First-principles data

compound  symmetry  system  method  remark  result  measured
UO3  P6/mmm  -  SCAN+rVV10  -  theoretical smallest direct gap 0.698 eV  UO3 (P21): band gap = 2.17 eV (experimental value quoted from Idriss)
C11b Cr$_2$Al  -  uniaxially strained by +1.5% along [001]  DFT (r2SCAN)  -  volume 12.4 Å³/atom  -
tetragonal La$_2$NiCu  P4/mmm, #123  -  SevenNet-0 (machine-learned potential)  -  volume 22.7 Å³/atom  -
monoclinic HfZr$_2$PdNi$_3$Sb$_4$  Pm, #6  +1.6% isotropic strain within the (001) plane  DFT (r2SCAN)  -  volume 19.7 Å³/atom  -
Li2GeTe3  P1  -  DFT-PBEsol  -  density 4.756 g/cm³; mean distance to the nearest neighbour 2.689 Å; lattice constant a 6.663 Å; lattice constant b 6.962 Å; lattice constant c 8.193 Å  -
Mg2Ge2SbPAs2  P1  on the lattice of Mg2Sn2SbPAs2  hybrid DFT (HSE06)  -  mean distance to the nearest neighbour 2.561 Å; mean distance from the Ge site to its 4 nearest neighbours 2.548 Å  -
tetragonal Ba$_2$InBi$_5$  I4mm, #107  uniaxially strained by -2.4% along [110]  hybrid DFT (HSE06)  -  volume 33.9 Å³/atom  -
trigonal Ta$_2$SnS$_2$Se$_4$  P3m1, #156  -  TPSS  doubtful: it includes the strain energy of another functional's geometry  formation energy -0.58 eV/atom  -